* PbZnO2 (P4mm, no. 99), +1.2% strain applied along the [110] axis: DFT (LDA) computed lowest direct band-gap energy E_dir 1.817 eV
* GeC3O8 (C2): DFT-r2SCAN volume per atom 8.9 Å^3/atom
* Sn2GeSi (Pmm2), -1% biaxial strain in the (001) plane: DFT-PBE E_strain 1.622 meV atom⁻¹, ⟨σ∥⟩ (tension positive) -0.899 GPa
* beta-In2Se3 (R-3m): DFT (LDA) volume per atom 24.0 Å^3/atom; vs observed: volume 27.85 Å³/atom (diffraction)
* Zn3S2Se (Cc, no. 9): DFT (LDA) formation energy -0.81 eV per atom
* HfSiC2 (R3m, no. 160): PET-OMat-S (machine-learned potential) bulk modulus K 159 GPa
* Mg3NiRhO6 (R-3c, no. 167): DFT-r2SCAN magnetic moment per atom 0.13 μB per atom
* Be2RuPt (P4/mmm, no. 123), pressurized to 2 GPa: CHGNet 0.3.0 (machine-learned potential) lowest optical-branch frequency at the BZ center (negative for an imaginary mode) 57.86 1/cm
* m-HfO2, -1% strain applied along the [001] axis: DFT-PBEsol volume per atom 11.2 Å^3/atom; vs observed: unstrained HfO2 (P21/c): volume 11.53 Å³/atom (diffraction)
* ZrGeO4 (Pmn2_1, no. 31): CHGNet 0.3.0 (machine-learned potential) lowest optical-branch frequency at the BZ center (negative for an imaginary mode) 97.65 1/cm
* Cu15Al4 (P4/mmm, no. 123), +4.5% (001) biaxial strain: DFT-r2SCAN volume per atom 12.4 Å^3/atom
* NaK3H4 (Pmmm): PET-OMat-S (machine-learned potential) arithmetic mean of the Voigt and Reuss shear moduli 11.48 GPa, VRH-averaged elastic modulus E 27.60 GPa, isotropic Poisson ratio (VRH) 0.202, speed of sound (longitudinal, polycrystalline) 4.631 km s⁻¹, polycrystalline shear wave velocity 2.829 km s⁻¹, θD from elastic constants 337.7 K
* ordered AlAs0.5Sb0.5 (P3m1, no. 156): DFT-r2SCAN computed bandgap energy 0.94 eV
* ordered In0.75Al0.25P0.75As0.25 (P3m1, no. 156), lattice fixed to that of Ga3AlP3As: DFT (LDA) computed bandgap energy 0.57 eV
* AlBNP (P-6m2), +3% shear strain between [1-100] and [11-20]: PET-MAD-S 1.6+D3(BJ) (machine-learned potential) E_strain 6.155 meV atom⁻¹, shear stress 4.448 GPa
* Ga3PO7 (R3m, no. 160): PBEsol+U computed lowest direct band-gap energy E_dir 3.278 eV